Computed values

compound; symmetry; case; theory; remark; result; experiment
CuPd₂Sc; #139; -; optB88-vdW; -; formation energy -0.73 eV/atom; -
CInOY; #166; -; hybrid DFT (HSE06); without LO-TO splitting; highest zone-center phonon 595 cm-1; -
AuGaNi₂; #225; -; MACE-MPA-0 (machine-learned potential); -; volume 13.5 Å³/atom; -
ordered NaAuBaTe₁.₅Se₀.₅; #1; -; PET-OMat-S (machine-learned potential); -; "transverse speed of sound in a polycrystal 1.206 km/s; elastic Debye temperature 122.8 K"; -
C₆NbSi₄Ti; #25; -; HISS; -; volume 11.2 Å³/atom; -
C₃NbTaW₂; #160; -; PET-MAD-S 1.6 (machine-learned potential); without LO-TO splitting; highest zone-center phonon 698 cm-1; -
GaScTa; #129; -; SevenNet-l3i5 (machine-learned potential); -; "elastic constant C44 5.54 GPa; Poisson's ratio (Hill average) 0.410"; -
ordered Zn₀.₂₅Cd₀.₇₅O; #221; -; DFT (LDA); doubtful: the cell and its end members may not have kept one structure; energy of mixing from ZnO and CdO in the Fm-3m structure 78.02 meV/atom; -
S₂ScTl; #194; -; DFT (r2SCAN); -; "lowest optical phonon at the zone centre (negative if imaginary) 33.47 cm⁻¹; mean lattice thermal conductivity at 300 K 2.218 W/(m K); lattice thermal conductivity across the c axis at 300 K 2.839 W/(m K); lattice thermal conductivity along the c axis at 300 K 0.975 W/(m K); mean lattice thermal conductivity at 300 K with a single isotope of each element 2.224 W/(m K)"; -
O₆SeSnSr; #149; at the lattice parameters of SrSnTeO₆; DFT (LDA); -; "mean electronic relative permittivity 3.678; long-wavelength refractive index (mean over directions) 1.918; birefringence (extraordinary less ordinary index) -0.232"; -
Mg₂Pd₉Zn; #164; -; DFT (PBEsol); -; "longitudinal speed of sound in a polycrystal 4.676 km/s; transverse speed of sound in a polycrystal 2.103 km/s; elastic Debye temperature 288.6 K"; -
Ga₂O₃; #160; -1.5% equibiaxial strain in (0001); GLLB-SC; -; calculated band gap 4.29 eV; unstrained Ga2O3 (β, monoclinic): band gap = 4.6 eV (direct, approximate)
AlPdY₄Zn₂; #166; -; hybrid DFT (HSE06); -; density of states within about 0.2 eV of the Fermi level 0.521 states/eV per atom; -
Ca₂CoFe₃Si₄; #21; -; PET-OMat-S (machine-learned potential); -; bulk modulus 100 GPa; -
Ca₂O₇Ta₂; #12; -; hybrid DFT (HSE06); -; calculated band gap 6.28 eV; -
CaO₃Ta; #127; -; DFT (LDA); -; formation energy -3.19 eV/atom; -
Al2Ga2TeSSe4; Pm; -; r2SCAN+rVV10; -; calculated band gap 0.88 eV; -
In₃Ni₃Pd₂; #189; -; SCAN; -; density of states within about 0.2 eV of the Fermi level 0.475 states/eV per atom; -
ordered Mg₀.₅Zn₀.₅S₀.₇₅Te₀.₂₅; #38; -; hybrid DFT (HSE06); -; calculated smallest direct gap 1.996 eV; -
delafossite CuLaO₂; #166; +2% axial strain in the [112̄0] direction; DFT (LDA); -; volume 17.4 Å³/atom; unstrained CuLaO2 (R-3m): volume = 18.10 Å³/atom (diffraction)
MgY₂Zn₆; #164; -; DFT (r2SCAN); -; formation energy -0.29 eV/atom; -
CdLi₂S₄Sn; #121; -; hybrid DFT (HSE06); -; volume 22.7 Å³/atom; CdLi2S4Sn (Pmn21): volume = 22.48 Å³/atom (296 K, diffraction)
YNbO4; Cmmm; -; DFT (PBEsol); without LO-TO splitting; highest zone-center phonon 784 cm-1; YNbO4 (M fergusonite (monoclinic), C2/c): highest zone-centre phonon = 832 cm⁻¹ (Raman-active modes only, Raman spectroscopy)
YScAl2N4; P2/m; +2.4% biaxial strain in the (001) plane; PBEsol on HSE06 bands+SOC; -; "electron mobility at 300 K (mean over directions) 267.5 cm²/(V s); electron mobility at 300 K (in the strained plane, on average) 267.5 cm²/(V s); electron mobility at 300 K (normal to the strained plane) 267.5 cm²/(V s); hole mobility at 300 K (mean over directions) 177.1 cm²/(V s); hole mobility at 300 K (in the strained plane, on average) 155.2 cm²/(V s); hole mobility at 300 K (normal to the strained plane) 220.9 cm²/(V s)"; -